Computed values

* BC2N(110) [P222_1], slab thickness = 10.2 Å: PBEsol avg. NN distance rNN 1.493 Å, separation of the film's two opposite outermost atomic planes 8.905 Å, smallest interatomic separation 1.395 Å
* wurtzite aluminium phosphide(10-10) [P6_3mc], slab thickness = 10.0 Å: PET-OMat-S (machine-learned potential) γ_surf 0.79 J m-2
* Mg2TiSn3O10 [Cm]: rigid-ion Morse (force field) S-wave velocity of the polycrystalline material 3.792 km/s, ΘD (elastic) 541.0 K
* PdPtS2(100) [P2/m], slab thickness = 21.4 Å: HSEsol (remark: doubtful: the step to a band edge, which was taken from another method's bands, may not hold here) computed minimum direct band gap 1.116 eV
* MoSi [P2_13]: PBE cell volume per atom 14.5 A^3/atom
* BiSbSeTe2, neutral Se vacancy in a sheet, 35-atom cell: PBE vertical distance between the top and bottom atoms 7.185 Å, mean radial displacement of the defect's first coordination shell (positive outward) -0.070 Å, maximum change in position of a host atom 0.174 Å
* InGaAl2P4 [Cm], (010) surface, 9.9 Å film: PBE ionisation energy 5.50 eV
* Sn2GeSiO8 [Imm2]: PBE (remark: doubtful: it includes the strain energy of another functional's geometry) E_form -1.76 eV atom⁻¹
* In2Ga3AlN6 [Cm], neutral nitrogen self-interstitial, 24-atom supercell, elemental reference states: PET-OMat-S (machine-learned potential) defect formation energy 3.48 eV
* KCaCO3F [P-6m2], neutral calcium self-interstitial, 28-atom supercell, elemental reference states: r2SCAN+rVV10 (remark: doubtful: it includes the strain energy of another functional's geometry) defect formation energy 1.18 eV
* HfMoN2 [P3]: PBEsol N(E) within ~0.4 eV of EF 0.193 states/eV per atom
* NbReSi [P31m]: optB88-vdW N(E) within ~0.4 eV of EF 0.570 states/eV per atom
* Li2IrGa(110) [F-43m], slab thickness = 8.4 Å: PBEsol avg. NN distance rNN 2.501 Å, separation of the film's two opposite outermost atomic planes 7.481 Å, smallest interatomic separation 2.449 Å
* Bi2Te3 (bismuth(III) telluride) [R-3m], 2D slab, 1 monolayer: optB88-vdW computed minimum direct band gap 1.264 eV [measured: bulk Bi2Te3 (R-3m): smallest direct gap 0.18 eV]
* LaB5C [P4mm]: PBE E_form -0.33 eV atom⁻¹
* Cu3TaSeS3 [R3m]: LDA directionally averaged hole effective mass (harmonic mean) 0.736 m_0
* Si3GeSn2 [Imm2], (100) surface, 6.2 Å film, hydrogen-capped: HSE06 ionisation energy 4.97 eV
* WMoS2Se2 [Cm], 2D slab, 1 monolayer: SCAN computed band gap 1.71 eV [measured: WMoS2Se2 (alloy, P63/mmc): optical gap 1.74 eV (nanostructure, UV-Vis absorbance)]
* brucite MgH2O2, 2D slab, 2-layer-thick film: r2SCAN+D4 electron affinity χ 0.62 eV
* Hg2Mg3ZnSe6 [P1]: PBEsol D_calc 5.321 g/cm³, avg. NN distance rNN 2.528 Å, cell length a 7.280 Å, lattice constant b 7.281 Å, lattice constant c 7.283 Å, avg. distance from Zn to its 4 NNs 2.458 Å
* shandite Co3Sn2S2: PBE cell length a 5.385 Å, lattice constant c 13.18 Å [measured: a = 5.368, c = 13.183 Å (shandite, single crystal, hexagonal setting, diffraction)]
* Li2TaNbO6 [R-3]: PBE directionally averaged hole effective mass (harmonic mean) 1.832 m_0, G_Hill 98.51 GPa, Young's modulus E in the Hill approximation 240.4 GPa, C11 264.5 GPa, C12 50.39 GPa
* W4Mo2Ir3Ag3 [Pm], neutral Mo vacancy (next to 4 Ag, 4 Ir, 1 Mo and 3 W), 24-atom cell: r2SCAN mean radial displacement of the defect's first coordination shell (positive outward) -0.019 Å, maximum change in position of a host atom 0.127 Å
* K2RbBi [Fm-3m]: LDA E_form -0.46 eV atom⁻¹
* stibnite-type bismuth trisulfide, 2D slab, 2-layer-thick film: PBE+D3(BJ) effective mass of electrons 0.26 m_0
* xenotime-type scandium orthophosphate: LDA E_form -3.25 eV atom⁻¹
* Cu (copper), (111) slab, slab thickness = 8.4 Å: r2SCAN N(E) within ~0.2 eV of EF 0.327 states/eV per atom
* Sb2SeSI2 [Pmc21]: LDA (remark: doubtful: it includes the strain energy of another functional's geometry) ΔE_mix vs. Pnma SbSeI and Pnma SbSI 4.852 meV atom⁻¹
* Ta2O5 [Cmmm], (010) surface, 12.9 Å film: PBE (remark: doubtful: it includes the strain energy of another functional's geometry) γ_surf 0.51 J m-2
* In4Ga2P3As3 [Cm]: HSE06 computed band gap 1.18 eV
* RuPtRh2Ni2 [C2/m]: PBEsol cell volume per atom 12.8 A^3/atom
* CsKPtCl3Br3(11-20) [R3m], slab thickness = 15.0 Å: PET-OMAD-S (machine-learned potential) γ_surf 0.07 J m-2